Benchmark for Cu2C5NH4SBr (Pc)

Volume
- expt.: 13.11 Å³/atom (298 K, diffraction)
- calculated, DFT-r2SCAN: 12.97 Å³/atom